* monoclinic PdSnSe4 (C2/m), relaxed from P-1: DFT-LDA atomic volume 22.0 A^3/atom
* ScZrP2 (R-3m), +1.2% uniaxial strain along [0001]: r²SCAN atomic volume 18.7 A^3/atom
* orthorhombic GeSi2O6 (C222): rigid-ion Morse (force field) atomic volume 14.9 A^3/atom
* orthorhombic ordered Mg0.25Cd0.25Zn0.25Hg0.25Te (Pmm2): SCAN+rVV10 atomic volume 32.3 A^3/atom
* trigonal In3PAs2 (P-3m1): PBEsol+D3 atomic volume 21.3 A^3/atom
* tetragonal Ba3In2O6 (I4/mmm): r²SCAN atomic volume 17.4 A^3/atom; vs experiment: volume 17.29 Å³/atom (diffraction)
* rhombohedral CaCO3 (R32): r²SCAN atomic volume 12.5 A^3/atom; vs experiment: CaCO3 (R-3c): volume 12.20 Å³/atom (diffraction)
* Pb4Sn3S7 (Imm2), -3% uniaxial strain along [100]: HSE atomic volume 25.4 A^3/atom